DFT results

| formula | symmetry | case | theory | remark | average volume per atom [Å3/atom] | experiment |
|---|---|---|---|---|---|---|
| VAu2 | Cmcm | - | HSE | - | 17.0 | volume = 15.93 Å³/atom (diffraction) |
| CS2 | Pbcn | at 0.5 GPa | CHGNet 0.3.0+D3(BJ) (machine-learned potential) | - | 25.8 | - |
| C10H8As3O6V | C2 | - | rVV10 | - | 13.0 | - |
| BaAuLiGe2 | I-4m2 | - | GGA-PBEsol | - | 21.6 | - |
| Ag5BiO5 | C2/m | +0.8% biaxial strain in the (001) plane | r²SCAN | - | 14.7 | - |
| SrS3 | P-421m | - | vdW-DF3-opt2 | - | 21.8 | - |
| SrSbO3 | C2/m | - | r²SCAN | - | 14.3 | - |
| ZrVCu2Ge4 | P4mm | - | SOGGA | - | 14.7 | - |
| IrPt3 | Pm-3m | - | LDA | - | 14.5 | - |
| Hf2CrPt | P4/mmm | - | r²SCAN | - | 17.3 | - |
| Cd3SSe2 | P3m1 | +3.6% uniaxial strain along [0001] | Stillinger-Weber (force field) | - | 27.3 | - |
| Ti2Ag3 | I4/mmm | - | PET-OMat-S (machine-learned potential) | - | 17.5 | - |
| MnIn2SnO6 | R3 | +1.5% biaxial strain in the (10-10) plane | PET-OMat-S (machine-learned potential) | - | 13.1 | - |
| LaNiGeN | P4/nmm | - | GGA-PBEsol | - | 15.7 | - |
| Au7Ni2 | P-31m | -1.5% uniaxial strain along [1-100] | SevenNet-l3i5 (machine-learned potential) | - | 16.9 | - |
| Co3Ni3Ge2Si4 | Pm | at 8 GPa | PET-OMAD-S (machine-learned potential) | - | 11.1 | - |
| PtCo3Al | Imm2 | - | EAM (force field) | doubtful: it relaxed to a cell whose proportions differ from the given one's by over 8% | 12.7 | - |
| MgGeH6 | R-3 | - | rMS-RPBEl | - | 10.1 | - |
| Pb3ZrTiSnO9 | Cm | -1% biaxial strain in the (010) plane | GGA-PBEsol | - | 13.4 | - |
| Ca2CuO3 | Immm | at 10 GPa | HSE | - | 11.6 | Ca2CuO3 (Immm) at ambient pressure: volume = 12.56 Å³/atom (diffraction) |
| Cd3Be2Se4Te | R3m | - | HISS | - | 24.9 | - |
| InAl2P2Sb | Imm2 | - | r2SCAN+SOC | - | 24.8 | - |
| Zn3CrO6 | R3 | - | MACE-MPA-0 (machine-learned potential) | - | 10.5 | - |
| Ca5Pb4Al | P4/mmm | at 1 GPa | LDA | - | 26.1 | - |